cubic Sc₆SnGeN [No. 216] / r2SCAN meta-GGA / density of electronic states g(E) within roughly 0.2 eV on either side of the Fermi level: 0.971 states/eV per atom
rhombohedral Ga₅AlN₄P₂ [No. 146] / PET-OMAD-S (machine-learned potential) / bulk modulus B_0: 126 GPa
orthorhombic ScWO₄ [No. 65] / PET-OMAD-S (machine-learned potential) (remark: without LO-TO splitting) / highest phonon wavenumber at q = 0 (without LO–TO splitting): 814 1/cm
trigonal Al₃NP₂ [No. 156], lattice fixed to that of Ga₃NP₂ / DFT (PBEsol) / bulk modulus B_0: 97 GPa
triclinic Ag₂Zn₂AlGaSe₆ [No. 1] / DFT (PBEsol) / formation energy: -0.53 eV per atom
rhombohedral LaNi₄Sb₂ [No. 166] / HISS / density of electronic states g(E) within roughly 0.2 eV on either side of the Fermi level: 0.397 states/eV per atom
trigonal SnZnSSe [No. 156] / r²SCAN+rVV10 / theoretical bandgap energy: 1.10 eV
monoclinic K₂N₂Cl [No. 12], +2.25% [100] uniaxial strain, lateral dimensions fixed / DFT-LDA / density of electronic states g(E) within roughly 0.2 eV on either side of the Fermi level: 0.498 states/eV per atom / total energy per atom referenced to zero strain: 1.724 meV/atom / stress along the uniaxial loading direction (positive for tension): 1.099 GPa
hexagonal Ti₃Ni₃Si₂Ge [No. 174] / MACE-MPA-0 (machine-learned potential) / bulk modulus B_0: 167 GPa
monoclinic V₂TiReS₈ [No. 6] / HSE06+D3(BJ) (remark: doubtful: it includes the strain energy of another functional's geometry) / energy relative to the Pmm2 ordering with 57% unlike pairs: 18.87 meV/atom
MoCo3 [R-3m] / DFT (PBEsol) / formation energy: -0.09 eV per atom; vs observed: MoCo3 (P63/mmc): formation enthalpy -21.2 kJ/mol (298 K, solid-electrolyte emf data)
cubic Sn₃Ge₅ [No. 215] / DFT (PBEsol) / lowest zone-center optical phonon frequency (negative if imaginary): 50.26 1/cm
monoclinic TlTiSe₂ [No. 15] / PBEsol+DMFT / largest screened d-shell local moment in the paramagnetic phase: 0.672 μB / instantaneous d-shell moment (maximum over sites): 1.573 μB / quasiparticle mass enhancement factor m*/m_b: 2.072
Pt2FeNi2Si2 [C2/m], spins parallel / DFT (PBEsol) / net magnetization: 0.29 Bohr magnetons per atom
monoclinic LaNiAl [No. 12] / DFT (PBEsol) / density of electronic states g(E) within roughly 0.2 eV on either side of the Fermi level: 0.494 states/eV per atom / Voigt–Reuss–Hill shear modulus: 35.92 GPa / E_VRH: 92.62 GPa / Poisson's ratio from the Hill-averaged bulk and shear moduli: 0.289 / longitudinal wave velocity of the polycrystalline aggregate: 4.433 km s⁻¹ / v_t (polycrystal): 2.413 km s⁻¹
triclinic BaSc₂S₄O₁₂ [No. 2] / MACE-MPA-0 (machine-learned potential) / formation energy: -2.26 eV per atom
Sr2BiPO6 [Cmc21] / HSE06 hybrid DFT (remark: doubtful) / hole conductivity effective mass (directional harmonic mean): 5.085 m0
monoclinic CaTe₂O₅ [No. 15] / MS1 / formation energy: -1.72 eV per atom
rhombohedral In₃Al₄P₄As₃ [No. 160], pressure: 3 GPa / HSE06 hybrid DFT / change in cell volume: -3.663 %
rhombohedral Ga₇As₄Sb₃ [No. 146] / DFT (PBEsol) (remark: without LO-TO splitting) / highest phonon wavenumber at q = 0 (without LO–TO splitting): 254 1/cm
monoclinic C₂H₆Hg [No. 14] / AFQMC / energy of cohesion: 3.330 eV per atom
tetragonal Ni₃HgAl₂ [No. 123] / HSE06 hybrid DFT / density of electronic states g(E) within roughly 0.2 eV on either side of the Fermi level: 0.294 states/eV per atom
F [Cmce] / HSE06+D3 / largest F–ligand distance in the first coordination shell: 1.389 Å
rock-salt indium(III) nitride / DFT-LDA / atomic volume: 12.2 Å³ per atom; vs observed: InN (P63mc): volume 15.39 Å³/atom (diffraction)